DFT results

SrTmIO6 in P-31c
functional: DFT-r2SCAN
mean atomic volume: 15.1 Å3/atom

AuCr(SO4)2 in C2/m
functional: r2SCAN+U
mean atomic volume: 14.2 Å3/atom

PrICl2 in P2_1/m
functional: r2SCAN+rVV10
mean atomic volume: 28.9 Å3/atom

Sc2MgCu2Au2Al in P-4m2
functional: DFT-r2SCAN
mean atomic volume: 16.7 Å3/atom

RuIr8 in I4/mmm
functional: DFT-r2SCAN
mean atomic volume: 14.1 Å3/atom

LaMnRhSi2 in I-4m2
functional: DFT-r2SCAN
mean atomic volume: 17.8 Å3/atom

Mn2Co5SiB2 in P4/mbm
functional: DFT-r2SCAN
mean atomic volume: 9.8 Å3/atom

Li3PaS4 in P2/c
functional: DFT-r2SCAN
mean atomic volume: 19.4 Å3/atom

NaCuSc2Cl8 in P-1
functional: r2SCAN+rVV10
mean atomic volume: 24.0 Å3/atom

NiRh4Ir in Cmc2_1
functional: DFT-r2SCAN
mean atomic volume: 13.4 Å3/atom

La3RhIn3Si2 in P-62m
functional: DFT-r2SCAN
mean atomic volume: 24.2 Å3/atom

Tutton salt Cs2Mg(SO4)2·6H2O
functional: DFT-r2SCAN
mean atomic volume: 11.7 Å3/atom
experimental value: volume = 11.77 Å³/atom (293 K, diffraction)

LaCo3 in Pmmn
functional: DFT-r2SCAN
mean atomic volume: 18.0 Å3/atom

Na3Cd2PtO6 in C2/m
functional: DFT-r2SCAN
mean atomic volume: 12.3 Å3/atom

Rb6O(PO4)Cl in F-43m
functional: DFT-r2SCAN
mean atomic volume: 25.3 Å3/atom

TlScF4 in C2/c
functional: DFT-r2SCAN
mean atomic volume: 16.4 Å3/atom